Calculated properties

* monoclinic palladium selenate in #15: HSE06 hybrid DFT average volume per atom 16.2 Å3/atom
* triclinic ordered LaI2.25Br0.75 in #1: GGA-PBEsol net magnetization 0.00 μ_B/atom
* monoclinic Cr2EuO4 in #11: r2SCAN+U average volume per atom 12.4 Å3/atom
* tetragonal germanium disulfide in #137: r2SCAN+D4 heat of formation -0.37 eV atom⁻¹ [lab value: GeS2 (P21/c): formation enthalpy -125 kJ/mol, or -0.431 eV per atom (at 298 K, by fluorine bomb calorimetry)]
* monoclinic B2HNO2 in #5: HSE06 hybrid DFT average volume per atom 10.8 Å3/atom
* monoclinic Ag2Pd5Sn2Zn in #12: r2SCAN meta-GGA modulus of rigidity 25 GPa, Young modulus 71 GPa
* MgHgO2 in P63/mmc: GGA-PBEsol average volume per atom 13.3 Å3/atom
* hexagonal Au2GdLuSi2 in #187: r2SCAN meta-GGA average volume per atom 19.9 Å3/atom
* stannite copper zinc silicon sulfide: r2SCAN meta-GGA density 4.05 g/cm³, decomposition energy ΔEd (compound minus competing phases) -13 meV/atom, E_coh per atom 3.89 eV atom⁻¹ [lab value: Cu2ZnSiS4 (orthorhombic, Pmn21): density 3.94 g/cm³]
* orthorhombic CoIn3Ni2 in #65: r2SCAN meta-GGA net magnetization 0.37 μ_B/atom
* orthorhombic CoITe in #59: r2SCAN+rVV10 (remark: the magnetic order is undecided) net magnetization 0.00 μ_B/atom
* monoclinic O2PbRbTl in #14: r2SCAN, on the structure from r2SCAN+rVV10, of the electrons alone r2SCAN refractive index 2.354, birefringence Δn (r2SCAN) 0.354
* LiCeTl4 in P-3m1: GGA-PBE density 9.66 g/cm³, decomposition energy ΔEd (compound minus competing phases) 143 meV/atom, E_coh per atom 2.43 eV atom⁻¹, density of states at the Fermi energy 2.21 per eV per atom
* rhombohedral F6HgNi in #148: r2SCAN meta-GGA average volume per atom 12.6 Å3/atom
* NaCu2Ti2Te4 in R3m, no spin: r2SCAN meta-GGA heat of formation -0.46 eV atom⁻¹
* orthorhombic Cr3Ge3HfTi2 in #62: r2SCAN meta-GGA density 7.60 g/cm³, decomposition energy ΔEd (compound minus competing phases) 26 meV/atom, E_coh per atom 4.66 eV atom⁻¹, density of states at the Fermi energy 0.47 per eV per atom
* rhombohedral O2RbTl in #166: GGA-PBE bulk modulus K 69 GPa
* cubic AlFeTi2 in #225: GGA-PBE density 4.99 g/cm³, decomposition energy ΔEd (compound minus competing phases) 141 meV/atom, E_coh per atom 5.00 eV atom⁻¹, density of states at the Fermi energy 1.23 per eV per atom
* Cs3Pb2F9 in R3m: G0W0@HSE06 minimum direct energy gap Eg from HSE06-based G₀W₀ 4.95 eV, minimum direct gap minus fundamental gap (G0W0 on HSE06) 0.03 eV
* tetragonal FLuS in #129: HSE06 hybrid DFT calculated smallest valence-to-conduction band separation at the same k-point 2.35 eV
* orthorhombic H13Ti2V4 in #38: GGA-PBEsol density 4.52 g/cm³, density of states at the Fermi energy 0.32 per eV per atom
* cubic F6KNi2 in #225: r2SCAN meta-GGA bulk modulus K 105 GPa
* tetragonal Mn2SiTe4 in #115: r2SCAN+rVV10 net magnetization 0.00 μ_B/atom
* Fe3Ti5O12 in P1: r2SCAN+U average volume per atom 10.6 Å3/atom